Calculated properties

PBEsol run on K2NiCl4 (P4/mmm, no. 123) finished: lowest Γ-point phonon frequency excluding acoustic modes (imaginary reported as negative) = 82.05 cm⁻¹
PBE run on SrPt2As2 (P4/nmm, no. 129) finished: electronic DOS in a window of about ±0.2 eV centered on the Fermi energy = 0.629 states/eV per atom
r2SCAN run on Mo2ReS3Se3, sheet, +1.5% biaxial strain in its plane (remark: doubtful) finished: work function = 4.4 eV
r2SCAN run on Co2Ni3Si10 (Immm, no. 71), -3% uniaxial strain along [100] finished: lattice parameter a = 3.657 Å, unit-cell parameter b = 5.440 Å, c lattice constant = 18.86 Å, mass per unit volume = 5.086 g/cm3, avg. NN distance r_NN = 2.289 Å, shortest Co nearest-neighbour distance = 2.280 Å
PBE run on Sb4AlGaN6 (Cm, no. 8) finished: formation enthalpy = 0.1 eV per atom
PBE run on Rh3Cu3Al2 (R-3m, no. 166), at 4 GPa finished: cell volume per atom = 13 A^3/atom
PET-OMat-S (machine-learned potential) run on Mg3HgS4 (P3m1, no. 156) (remark: without LO-TO splitting) finished: highest Γ-point phonon frequency = 370 cm⁻¹
PET-OMat-S (machine-learned potential) run on Co4B3 (C2/c, no. 15), +1% uniaxial strain along [100] finished: strain energy per atom = 0.845 meV atom⁻¹, applied uniaxial stress (σ > 0 for tension) = 3.265 GPa
vdW-DF-cx run on cubic CaTiO3 (Pm-3m, no. 221), -1% biaxial strain in the (001) plane finished: calculated min. direct gap = 2.308 eV; vs lab value: unstrained CaTiO3 (orthorhombic perovskite, Pnma): smallest direct gap 3.5 eV (Gamma-Gamma, approximate)
PW91 run on CdZn4S5 (R3m, no. 160) finished: formation enthalpy = -0.8 eV per atom
PET-OMAD-S (machine-learned potential) run on Ag3Al4 (I4/mmm) finished: G_Hill = 33.37 GPa, VRH-averaged elastic modulus E = 89.61 GPa, C11 = 143.9 GPa, C12 = 62.27 GPa, C13 = 76.53 GPa, C33 = 135.5 GPa
PBE run on AgSbTi2O6 (R3, no. 146), -2.25% biaxial strain in the (0001) plane finished: cell volume per atom = 13 A^3/atom
PBEsol run on KCr3O8 (C2/m, no. 12), -2% uniaxial strain along [001] (remark: doubtful: the gap is so narrow that the bands may be inverted) finished: average electron effective mass = 1.04 mₑ
r2SCAN run on Zn3P2 (Ia-3, no. 206), at 20 GPa finished: cell volume per atom = 15 A^3/atom; vs lab value: Zn3P2 (P42/nmc) at ambient pressure: volume 18.59 Å³/atom (diffraction)
PBE+D3(BJ) run on InGaAlP3 (Imm2, no. 44) finished: formation enthalpy = -0.4 eV per atom
PBE run on SbP, sheet, +3% biaxial strain in its plane (remark: doubtful) finished: E_vac − E_CBM = 4.1 eV